When FePd2PtNi4 [Pmmm, orthorhombic] is calculated with HISS, the density of states within about 0.2 eV of the Fermi energy is 0.253 states/eV per atom, the electron spin polarization in an energy window around EF is -9.99 % and the highest spin magnetic moment among all atomic sites is 3.551 μ_B. We ran r2SCAN on RuFe2ZnC [P4/mmm, tetragonal] (+3.6% uniaxial strain along [001], other dimensions held) and found that its density of states within about 0.2 eV of the Fermi energy is 0.708 states/eV per atom, its electron spin polarization in an energy window around EF is -42.42 % and its highest spin magnetic moment among all atomic sites is 2.421 μ_B. We ran LDA (VWN) on Eu2AuGe [Fm-3m, cubic] (+0.75% shear strain between [001] and [110]) and found that its density of states within about 0.2 eV of the Fermi energy is 2.907 states/eV per atom, its average vF is 0.931 10⁵ m/s, its electron spin polarization in an energy window around EF is 82.66 % and its highest spin magnetic moment among all atomic sites is 6.646 μ_B. We ran PBEsol on ZrGeO4 [Cmmm] and found that its speed of sound (shear waves, polycrystal) is 4.348 km/s and its θD from elastic constants is 646.5 K. When TiCo2Sn [P4/mmm, tetragonal] (-1% biaxial strain in the (001) plane) is calculated with mBEEF, the magnetic moment per atom is 0.5 μB per atom. As measured, unstrained TiCo2Sn (Fm-3m) has a saturation moment per atom of 0.48 μB. We ran HSE06 on ordered In1.5Al0.5NAs [Pmm2, orthorhombic] (remark: doubtful: it includes the strain energy of another functional's geometry) and found that its ΔEf is -0.1 eV atom⁻¹. We ran HSE06 on Sr5CaO6 [C2/m, monoclinic] (-1% biaxial strain in the (010) plane) and found that its calculated energy gap is 4.8 eV. We ran TASK on V3HgN2 [P6_3/mmc, hexagonal] and found that its calculated energy gap is 0.0 eV. We ran PBEsol on Rh5Co [P4/mmm, tetragonal] and found that its B0 is 277 GPa. We ran PET-OMAD-S+D3(BJ) (machine-learned potential) on ScSCl [Pmmn, orthorhombic] and found that its G_Hill is 25.00 GPa, its VRH Young's modulus is 61.39 GPa and its Poisson's ratio (Hill) is 0.228. When Hf2SnGeO8 [Pmmm] is calculated with SevenNet-0 (machine-learned potential), the B0 is 187 GPa. We ran PET-OMat-S (machine-learned potential) on CoInSn [F-43m, cubic] (remark: without LO-TO splitting) and found that its ω_max(Γ) is 169 cm^-1. We ran PBEsol on Ta2Nb7 [C2/m, monoclinic] (at 4 GPa) and found that its calculated energy gap is 0.0 eV. We ran HLE17 on AlGaS2 [Cm] (remark: doubtful) and found that its average electron effective mass is 0.63 mₑ. We ran HSE06 on Pb6STe5 [C2/m, monoclinic] (+1% biaxial strain in the (010) plane) and found that its calculated energy gap is 1.1 eV. When Rh7Ag [Fm-3m, cubic] (-2.4% biaxial strain in the (001) plane) is calculated with r2SCAN, the density of states within about 0.2 eV of the Fermi energy is 1.408 states/eV per atom, the E_strained − E_unstrained is 18.93 meV per atom and the average of the two in-plane principal stresses (tension taken as positive) is -9.274 GPa. When ordered MnGa0.5Al0.5 [P4/mmm, tetragonal] is calculated with MACE-MPA-0 (machine-learned potential) (remark: without LO-TO splitting), the ω_max(Γ) is 264 cm^-1. When Au4In [Imma, orthorhombic] is calculated with r2SCAN, the volume per atom is 19 Å3/atom. When Ta2WMo6 [C2/m, monoclinic] is calculated with HSE12s, the calculated energy gap is 0.0 eV. We ran r2SCAN on SrPbW2S8 [I-4, tetragonal] and found that its calculated energy gap is 1.4 eV. We ran r²SCAN+D3(BJ) on C4H12F4O2Se2Sn2 [P-1] (at 2 GPa) and found that its ΔV/V is -10.37 %. When TiNb2Mo3 [Cmmm, orthorhombic] (+0.75% biaxial strain in the (010) plane) is calculated with r2SCAN, the density of states within about 0.2 eV of the Fermi energy is 1.041 states/eV per atom, the E_strained − E_unstrained is 0.757 meV per atom and the average of the two in-plane principal stresses (tension taken as positive) is 1.170 GPa. We ran HSE06 on FeS2I [C2/m, monoclinic] (+3% biaxial strain in the (001) plane) and found that its magnetic moment per atom is 0.0 μB per atom. When U2Ni3Al [P63/mmc] (+1.6% uniaxial strain along [11-20]) is calculated with LDA, the density of states within about 0.4 eV of the Fermi energy is 1.930 states/eV per atom, the electron spin polarization in an energy window around EF is 11.45 % and the highest spin magnetic moment among all atomic sites is 0.559 μ_B.